Calculated properties

According to r2SCAN+SOC, cubic Hf₄GaO₈ [F4̄3m, cubic] has a density of states within about 0.4 eV of the Fermi level of 0.229 states/eV per atom.

According to PBEsol, 1:2 ordered perovskite barium magnesium tantalum oxide (at 9 GPa) has a volume of 12.8 Å³ per atom. Experiment gives Ba3MgTa2O9 (P-3m1) at ambient pressure a volume of 13.65 Å³/atom (diffraction).

According to MS1, chalcopyrite cadmium germanium diarsenide (biaxially strained by +1.5% in the (110) plane) has an energy relative to the unstrained cell of 3.893 meV/atom and a mean in-plane stress, positive in tension of 1.655 GPa.

According to rev-vdW-DF2, monoclinic NbSn₂PtSe₈ [P2/m, monoclinic] has a calculated band gap of 0.00 eV.